Simulation summary

Formula	Symmetry	System	Functional	Theoretical band gap [eV]	measured
CuAu-type NaBi	-	(110) surface, 7.2 Å thick layer	PBEsol	0.0	bulk NaBi (P4/mmm): band gap = 0 eV (a metal, no gap)
alpha-cristobalite silicon(IV) oxide	P4_12_12	(001) surface, 8.9 Å thick layer	PBE	3.6	bulk SiO2 (amorphous, fused silica): band gap = 9.0 eV (298 K)
MoSeTe	P3m1	-	rev-vdW-DF2	0.1	-
BiSbSeTe2	R3m	sheet, 1 layer	HSE06@PBE	1.1	-
elemental chromium	-	thin film exposing the (111) face, thickness t ≈ 11 Å	PBEsol	0.0	-
AlZr	P-6m2	-	PBE	0.0	AlZr (Cmcm): band gap = 0 eV (metallic, no gap)
zinc silicon nitride	R-3m	(11-20) surface, 8.5 Å thick layer	HSE06@PBE	2.5	-
LaB2O4Cl	P-1	-	HSE06@PBE	7.3	-
anatase-type ZrO2	I41/amd	(110) surface, 5.6 Å film	LDA	4.0	bulk ZrO2 (phase not stated): band gap = 5.8 eV
Rb2PdC2	P-3m1	(11-20) surface, 5.3 Å thick layer	PBEsol	1.0	Rb2PdC2 (P-3m1): optical gap = 2.77 eV (at the absorption edge's inflection point, at an unstated temperature, by diffuse reflectance, on a powder)
PbGeAs2	Cm	sheet, 1 layer	r2SCAN	0.9	-
H4CdZnO4	P2/m	nanosheet, 2 ML	HSE06@PBE	3.8	-
Sc2AlN3	Immm	-	r2SCAN+D3(BJ)	0.9	-
In4Ga4Sb7As	Pm	-	PBE	0.0	-
NbWMo	Fmm2	(010) surface, 11.4 Å film	PBEsol	0.0	-
InGa2As3	Imm2	(010) surface, 6.2 Å thick layer	HSE03	0.5	-
MgZn3O4	R-3m	-	HSE03	2.9	MgZn3O4 (alloy, P63mc): band gap = 3.83 eV (film, optical absorption)
WMoSe4	Pmmn	nanosheet, 2 ML	HSE06@PBE	1.8	Mo0.5W0.5Se2 (monolayer, P63/mmc): optical gap = 1.57 eV (monolayer, 300 K, photoluminescence)
GaAl2NP2	I-4m2	(100) surface, 3.7 Å thick layer	HSE06@PBE	2.3	-
ZrTa2	I4/mmm	(100) surface, 8.4 Å thick layer	LDA	0.0	-
MgZnGeSiN4	P1	-	HSE06@PBE	4.2	-
Sc3In3Y2N8	Pm	-	HSEsol	1.8	-
Co3Si2	P-6m2	(11-20) surface, 3.8 Å thick layer	r2SCAN+rVV10	0.0	-
zinc metaphosphate	C2/c	(001) surface, 7.1 Å thick layer	PW91	2.1	-
W4MoS10	Cm	nanosheet, 2 ML	vdW-DF2	1.3	-
W2Mo5	-	thin film exposing the (001) face, ~10 Å thick ({411} of the parent cubic lattice), outermost Mo replaced by Ta	optB88-vdW	0.0	-
PbZrS2F2	P4mm	nanosheet, 1 ML	LDA	1.9	-
BaPtSi	-	thin film exposing the (001) face, film thickness ~10 Å, plane indexed on the ordered lattice	PBEsol	0.0	-
HfTeH2	P4/mmm	-	HSE06	0.0	-
CaCdBr4	C2/m	-	HSEsol	4.1	-
Ta3B2	P4/mbm	-	rSCAN	0.0	-
HfRhGe	P-62m	-	LDA	0.0	-